Calculated properties

| compound | symmetry | case | theory | remark | result | experiment |
|---|---|---|---|---|---|---|
| In₃GaSb₄ | P4̄3m | - | GGA-PBE | - | energy of mixing ΔE_mix (reference states: InSb and GaSb, both in space group F4̄3m) 10.33 meV per atom | - |
| AlInP₂ | P4̄m2 | - | GGA-PBEsol | - | vt (polycrystal) 3.204 km/s; Debye temperature (elastic) 375.4 K | - |
| CsBe₂BO₃F₂ | R32 | substitutional Cl impurity at the O site, site fraction 1/12 | AM05 | - | total spin magnetic moment of the cell 0.992 μB; largest local magnetic moment (spin contribution) 0.262 μB | - |
| Hf₂CoAuSn₂ | R3m | neutral missing Hf atom (4-fold site), supercell size: 24 atoms | GGA-PBE | doubtful: the moment doesn't fit the electron count, so bands are partly filled on this k-mesh | total spin magnetic moment of the cell 0.673 μB; largest local magnetic moment (spin contribution) 0.610 μB | - |
| SnCdSeTe | R3m | - | r²SCAN | - | DOS near EF (about ±0.2 eV) 0.125 states/eV per atom | - |
| Al₂InGaTe₄ | I222 | - | GGA-PBE | - | E_f -0.24 eV atom⁻¹ | - |
| Mg₂CaSn₂S₅ | I4/mmm | - | PET-MAD-S 1.6 (machine-learned potential) | - | atomic volume 21.9 Å^3/atom | - |
| Al6P2SbAs3 | Cm | - | GGA-PBEsol | doubtful: it includes the strain energy of another functional's geometry | E_f -0.40 eV atom⁻¹ | - |
| InGaN₂(010) slab | R3̄m | thickness t = 4.8 Å | r²SCAN | - | workfunction 4.83 eV | - |
| norsethite BaMgC₂O₆ | R3̄m | - | r²SCAN | - | E_f -2.36 eV atom⁻¹ | formation enthalpy -2351 kJ/mol (powder, 298.15 K, temperature dependence of the solubility product) |
| TeSe | P2 | - | r2SCAN+D3(BJ) | - | atomic volume 31.0 Å^3/atom | - |
| FeB-type TiSi(100) slab | - | thickness t = 6.5 Å | optB86b-vdW | - | workfunction 3.19 eV | - |
| CuSnP₂(110) slab | I4̄2d | thickness t = 5.9 Å | GGA-PBE | - | average nearest-neighbour interatomic distance 2.309 Å; geometric slab thickness excluding atomic radii 4.505 Å; shortest interatomic distance 2.221 Å | - |
| Al₄PAs₂Sb | P3m1 | - | r²SCAN | - | E_f -0.51 eV atom⁻¹ | - |
| CaCu₂Si₂(100) slab | I4/mmm | thickness t = 6.1 Å | r²SCAN | - | DOS near EF (about ±0.2 eV) 0.316 states/eV per atom | - |
| GeSi₂C₂Sn | P3m1 | - | PET-OMat-S (machine-learned potential) | - | C44 54.20 GPa | - |
| Pt₂Pd₄GeSi₂(110) slab | Amm2 | thickness t = 6.9 Å | GGA-PBEsol | - | DOS near EF (about ±0.2 eV) 0.317 states/eV per atom | - |
| FeC2N2Te2 | C2/m | sheet, 1 layer | HSE | - | calculated VBM–CBM gap 2.33 eV | - |
| InAlAsSb(112̄0) slab | P3m1 | thickness t = 10.8 Å | GGA-PBE | - | VBM depth below vacuum 4.96 eV | - |
| Ca₂NiH₄ | Cmmm | substitutional Li impurity at the Ca site, site fraction 1/8 | GGA-PBE | - | DOS near EF (about ±0.4 eV) 0.278 states/eV per atom | - |
| GeCrTe₃ | - | substitutional Al impurity at the Cr site in a sheet, doped with 25% aluminum | GGA-PBEsol | - | electron affinity (EA) 4.54 eV | - |
| Hf₄N₃(100) slab | I4/mmm | thickness t = 4.5 Å | r²SCAN | - | surface energy 1.69 J/m² | - |
| GeSiO4 | F222 | - | GGA-PBEsol | - | calculated density 4.758 g cm⁻³; average nearest-neighbour interatomic distance 1.797 Å; mean bond length at the Ge site for 6-fold coordination 1.873 Å | - |
| AgP₂BiSe₆ | P2₁ | - | PET-OMat-S (machine-learned potential) | - | arithmetic mean of the Voigt and Reuss shear moduli 6.47 GPa; Young's modulus (Voigt–Reuss–Hill average) 16.75 GPa; highest phonon frequency at q = 0 for the cell used in the calculation 457.9 cm-1; Poisson's ratio (Voigt–Reuss–Hill average) 0.294; longitudinal sound speed in the polycrystalline material 2.149 km/s; vt (polycrystal) 1.161 km/s | - |